| Compound | Symmetry | Functional | Average volume per atom [A^3/atom] | measured |
|---|---|---|---|---|
| orthorhombic Ca7Ge6 | Pnma, no. 62 | r²SCAN | 26 | volume 25.75 Å³/atom (diffraction) |
| tetragonal GeIn2Se | I-42d, no. 122 | r²SCAN | 30 | - |
| cubic Al16Pd7Zr6 | Fm-3m, no. 225 | PBEsol | 16 | - |
| hexagonal As2GdNi2Zr | P63/mmc, no. 194 | r²SCAN | 17 | - |
| AuO2 | P42/mnm | r²SCAN | 12 | - |
| MgMn5O8 | I-4m2 | r2SCAN+U | 11 | - |
| cubic As3In4N | P-43m, no. 215 | r²SCAN | 25 | - |
| MgZnO2 | P3m1 | r2SCAN+rVV10 | 12 | - |
| trigonal Al15BGe16O48 | P3, no. 143 | r²SCAN | 12 | - |
| orthorhombic GeNiZr | Pnma, no. 62 | r²SCAN | 16 | - |
| orthorhombic AlBaInTe4 | I222, no. 23 | r²SCAN | 37 | - |
| Mg6TiO8 | Fm-3m | r2SCAN+U | 10 | - |
| orthorhombic Nb2PdSn | Immm, no. 71 | r2SCAN+rVV10 | 17 | - |
| Ca3PdN | Pnma | r²SCAN | 22 | - |
| monoclinic DyNaO8W2 | P2/c, no. 13 | HSE06 | 13 | - |
| tetragonal MgO48Sn16Sr15 | I-42m, no. 121 | HSE06 | 13 | - |
| hexagonal CuS | - | r²SCAN | 17 | volume 16.96 Å³/atom (295 K, diffraction) |
| cubic O6Sm3Tm | Ia-3, no. 206 | HSE06 | 16 | - |
| Ta3S2 | Aem2 | r²SCAN | 18 | volume 18.05 Å³/atom (diffraction) |
| tetragonal Cu4Ge | I4/m, no. 87 | OFR2 | 12 | - |
| tetragonal Ga5PdTm | P4/mmm, no. 123 | r²SCAN | 18 | - |
| tetragonal GeHf3 | P42/n, no. 86 | r2SCAN+rVV10 | 20 | - |
| V4C | I41/amd | r²SCAN | 12 | - |
| thortveitite-type Ge2O7Sc2 | - | r²SCAN | 12 | - |